Computed values

When HoO2Rb (R-3m) is measured, the volume is 16.76 Å³/atom (diffraction). With r2SCAN meta-GGA, we obtain for HoO2Rb in R-3m, no. 166 an atomic volume of 17 Å^3/atom.

With r²SCAN+rVV10, we obtain for AsPSr2Zn in Cmc2_1, no. 36 a specific heat capacity at constant volume c_V (T = 298 K) of 0.343 J g⁻¹ K⁻¹.